Calculated properties

Mg4Ce2PtCu (Amm2) by DFT-PBEsol → average volume per atom 22 Å³/atom
Y2Ag (P-62m), under 4 GPa by DFT-PBEsol → average volume per atom 25 Å³/atom
karrooite (magnesium dititanate) (Cmcm), +1.6% (010) biaxial strain by DFT-PBEsol → average volume per atom 12 Å³/atom [experiment: unstrained MgTi2O5 (Cmcm): volume = 11.37 Å³/atom (diffraction)]
W2Ag4CuNi (P4/nmm) by MACE-MPA-0 (machine-learned potential) → average volume per atom 15 Å³/atom